DFT results

| Crystal | Symmetry | System | Method | Remark | Result | measured |
|---|---|---|---|---|---|---|
| tetragonal Ag₂NiAu | P4/mmm | at a pressure of 3 GPa | GGA-PBEsol | - | mean carrier speed at the Fermi energy 4.737 10⁵ m/s | - |
| AlTeF | P-1 | - | r2SCAN+D3(BJ) | - | V/N 22.7 Å³/atom | - |
| C20H13Br2Sb | P-1 | - | r2SCAN+D4 | doubtful: it includes the strain energy of another functional's geometry | E_form 0.03 eV per atom | - |
| monoclinic CdHfNbC | P2/m | - | r2SCAN meta-GGA | - | V/N 16.6 Å³/atom | - |
| gray As | - | -1% uniaxial strain parallel to [11̄00] | r2SCAN+D3(BJ) | doubtful | c 10.71 angstrom | unstrained As (R-3m): c = 10.547 Å |
| triclinic Mg₂HgZnSeTe₃ | P1 | - | PET-OMat-S (machine-learned potential) | - | bulk modulus B_0 38 GPa | - |
| triclinic CuAg₃Zn₂Si₂S₈ | P1 | +1% uniaxial strain parallel to [010] | MACE-MPA-0+D3(BJ) (machine-learned potential) | - | V/N 19.9 Å³/atom | - |
| CoTeBr | P3m1 | - | rev-vdW-DF2 | without LO-TO splitting | ω_max(Γ) 264 1/cm | - |